DFT results

1. MgCd₃Hg₂Te₆ in P3m1, under uniaxial strain of +2.4% in the [11̄00] direction: hybrid DFT (HSE06) calculated minimum direct band gap 0.789 eV
2. platinum monosilicide in Cmcm: optB88-vdW heat of formation -0.52 eV per atom; vs experimental value: PtSi (Pnma): formation enthalpy = -120 kJ/mol (298.15 K)
3. Rb3LuBr4Cl2 in P-1: DFT (r2SCAN) nearest-neighbor distance averaged over Br atoms 2.763 angstrom
4. thortveitite-type indium pyrosilicate: r2SCANh (remark: doubtful: the step to a band edge, which was taken from another method's bands, may not hold here) calculated band gap 4.55 eV
5. white tin (elemental tin): hybrid DFT (HSE06) DOS within ~0.2 eV of EF 0.403 states/eV per atom, average Fermi velocity 14.76 10⁵ m/s
6. Ag₂SO₂ in Fdd2: DFT (PBEsol) atomic volume 14.3 A^3/atom
7. ordered Hf₀.₅Ti₀.₅Ru in Fm3̄m, (001) plane strained biaxially by +2.4%, remaining dimensions unchanged: hybrid DFT (HSE06) calculated band gap 0.00 eV
8. yttrium sesquiselenide in C2/m: DFT (PBEsol) (remark: without LO-TO splitting) highest phonon wavenumber at q = 0 (without LO–TO splitting) 222 cm-1
9. wurtzite MgSe in P63mc: BLYP (remark: without LO-TO splitting) highest phonon wavenumber at q = 0 (without LO–TO splitting) 294 cm-1
10. Ba₂Sr₂As₂O in I4/mmm, lattice fixed to that of Ba₂Ca₂As₂O: r2SCAN0 (remark: doubtful) calculated band gap 1.82 eV
11. LaInTe in P4/nmm: DFT (r2SCAN) atomic volume 31.4 A^3/atom
12. Co₃Sn₂Ge₂ in Immm: DFT (r2SCAN) atomic volume 15.4 A^3/atom
13. Mg2ZnCd3Se4Te2 in P1: DFT (PBEsol) atomic volume 28.4 A^3/atom
14. ordered ZnS₀.₄Se₀.₆ in Imm2: Stillinger-Weber (force field) (remark: without LO-TO splitting) highest phonon wavenumber at q = 0 (without LO–TO splitting) 440 cm-1
15. CuO in F-43m, -1.2% uniaxial strain along [110]: MACE-MPA-0 (machine-learned potential) total energy per atom referenced to zero strain 0.130 meV per atom, axial stress under uniaxial loading (tensile positive) -0.327 GPa
16. NaNCO in R3̄: DFT (PBEsol) atomic volume 18.1 A^3/atom